Crystal, Space group, System, Functional, Remark, Result, measured
tetragonal Al1 Co4 Ge1 Mn2, P4/mmm, +3% axial strain in the [001] direction, PBEsol+DMFT, -, largest lasting magnetic moment of any d shell in the paramagnetic regime 3.374 Bohr magnetons; largest instantaneous d-shell magnetic moment 3.565 Bohr magnetons, -
IrRh2Fe3Cu2, Fmmm, -, DFT-LDA, -, D(E) averaged from about 0.2 eV below to about 0.2 eV above EF 0.946 states/eV per atom; spin polarization near the Fermi level -17.96 %; highest spin magnetic moment among all atomic sites 2.845 Bohr magnetons, -
tetragonal Ge1 Mo3 Si5, I4mm, under biaxial strain of +1% in the (110) plane, r2SCAN meta-GGA, -, mean atomic volume 13.9 Å³/atom, -
β-InSe, P63/mmc, +3.38% shear strain between [11-20] and [1-100], HSE06+D3, -, calculated minimum direct band gap 1.260 eV; strain energy per atom 2.533 meV/atom; stress in shear 0.794 GPa, "unstrained InSe (P63/mmc): band gap 1.27 eV (300 K, optical absorption)"
orthorhombic As1 Cr1 O1 Si1, Pmma, -, r2SCAN meta-GGA, -, D(E) averaged from about 0.2 eV below to about 0.2 eV above EF 0.394 states/eV per atom; spin polarization near the Fermi level 9.36 %; highest spin magnetic moment among all atomic sites 2.955 Bohr magnetons, -
TaRuCoGa, F-43m, "+2% biaxial strain in the (111) plane, other dimensions held", PET-OMat-S (machine-learned potential), -, strain energy per atom 16.73 meV/atom; mean in-plane stress σ∥ (positive = tensile) 8.994 GPa, -
orthorhombic Al3 As4 In2 Sb1, Imm2, constrained to the Ga2Al3As4Sb lattice, revPBE0, -, calculated minimum direct band gap 2.289 eV, -
D019 Fe3Ge, -, ferromagnetic alignment, TM, -, calculated band gap 0.00 eV, -
Ti2MnPt2CuAl2, P-4m2, -, PBEsol+SOC, -, D(E) averaged from about 0.2 eV below to about 0.2 eV above EF 0.504 states/eV per atom, -
tetragonal Cu1 K5 O2 Te1, P4/mmm, -, r2SCAN meta-GGA, doubtful, harmonic average of the effective mass of holes over crystal directions 3.083 m_0, -
CdHgS2, R3m, -, HSE06 hybrid DFT, -, calculated minimum direct band gap 1.082 eV, -
triclinic Al1 Br1 I2, P-1, -, HSE06+D3, -, calculated band gap 4.24 eV, -